Simulation summary

We ran DFT (r2SCAN) on Sr4MgO5 (I4/mmm, #139) and found that its volume is 16 Å³/atom. When Cu3AsSe4 (P-43m, #215) is calculated with DFT (r2SCAN), the volume is 21 Å³/atom. We ran revTPSS on Ni3Pb (Pm-3m, #221) and found that its volume is 13 Å³/atom. We ran DFT (PBEsol) on InAlS2 (C2/c, #15) and found that its volume is 23 Å³/atom. We ran HSE06+D3(BJ) on InSbS (C2/m, #12) and found that its volume is 27 Å³/atom. When La2InSi (Fm-3m) is calculated with DFT (r2SCAN), the volume is 28 Å³/atom. We ran DFT (r2SCAN) on CaRh3Sn2 (P6mm, #183) and found that its volume is 20 Å³/atom. We ran PET-MAD-S 1.6 (machine-learned potential) on Hf2ZrSe5S (Cm, #8) and found that its volume is 25 Å³/atom. When L1₂-ordered Pd3Ag is calculated with optB88-vdW, the volume is 16 Å³/atom. When CaAuZn2Sn (I4mm) is calculated with DFT (PBEsol), the volume is 21 Å³/atom. We ran DFT (r2SCAN) on MgCaTe2 (P4/mmm) and found that its volume is 30 Å³/atom. When Mg2AuCu (Fm-3m) is calculated with DFT-LDA, the volume is 16 Å³/atom. When BaSrCuGe (R3m, #160) is calculated with HISS, the volume is 37 Å³/atom. When BaCu2Sn2 (C2/m) is calculated with DFT (r2SCAN), the volume is 24 Å³/atom. When Ru4Zn2GaGe (P4/mmm) is calculated with r²SCAN+D3(BJ)-ATM, the volume is 13 Å³/atom. When D03 Fe3Si (under uniaxial strain of -2.4% in the [110] direction) is calculated with DFT (PBEsol), the volume is 10 Å³/atom. When unstrained Fe3Si (Fm-3m) is measured, the volume is 11.24 Å³/atom (diffraction). We ran hybrid DFT (HSE06) on Sr2PtAu3 (R-3m, #166) and found that its volume is 22 Å³/atom. When cubic perovskite CsHgF3 (-3.6% (111) biaxial strain) is calculated with DFT (PBEsol), the volume is 19 Å³/atom. Experimentally, unstrained CsHgF3 (Pm-3m) has a volume of 19.09 Å³/atom (diffraction). We ran r²SCAN+D4+SOC on Mg2Hg2STe3 (Pmm2, #25) and found that its volume is 31 Å³/atom. We ran PET-OMat-S (machine-learned potential) on ScZrRuPt (F-43m, #216) (+2% (001) biaxial strain) and found that its volume is 18 Å³/atom. We ran hybrid DFT (HSE06) on Na2NiO2 (R-3m, #166) (remark: doubtful: it relaxed to a cell whose proportions differ from the given one's by over 8%) and found that its volume is 15 Å³/atom. Measurements on Na2NiO2 (Cmc21) find a volume of 11.84 Å³/atom (diffraction). We ran HISS on chalcopyrite MgSnAs2 and found that its volume is 27 Å³/atom. We ran DFT-LDA on Cs2HgGeSe4 (I-42m, #121) (under uniaxial strain of -1.2% in the [110] direction) and found that its volume is 30 Å³/atom. When LaAlTe2 (Pm) (-1.2% uniaxial strain along [001]) is calculated with DFT (r2SCAN), the volume is 30 Å³/atom. When Ruddlesden–Popper Sr4Ti3O10 (+1.6% (110) biaxial strain) is calculated with DFT (r2SCAN), the volume is 13 Å³/atom. When K4CaSnSe2Te2 (Pm, #6) is calculated with PET-OMat-S+D3(BJ) (machine-learned potential), the volume is 40 Å³/atom. When AlY2LuO6 (P3m1) is calculated with AM05, the volume is 12 Å³/atom. We ran DFT (r2SCAN) on Cd4HgSe5 (R3m, #160) (at a pressure of 8 GPa) and found that its volume is 26 Å³/atom. We ran r²SCAN+D4 on ferruccite (NaBF4) (at a pressure of 1.5 GPa) and found that its volume is 11 Å³/atom. As measured, NaBF4 (Cmcm) at ambient pressure has a volume of 12.11 Å³/atom (diffraction). When CuAlSnSe4 (I-4, #82) is calculated with hybrid DFT (HSE06), the volume is 25 Å³/atom. We ran mBEEF on full-Heusler TaFe2Al (+2.4% (110) biaxial strain) and found that its volume is 13 Å³/atom. When CuPS3 (P42/mnm, #136) (under uniaxial strain of +1.2% in the [001] direction) is calculated with DFT (PBEsol), the volume is 20 Å³/atom.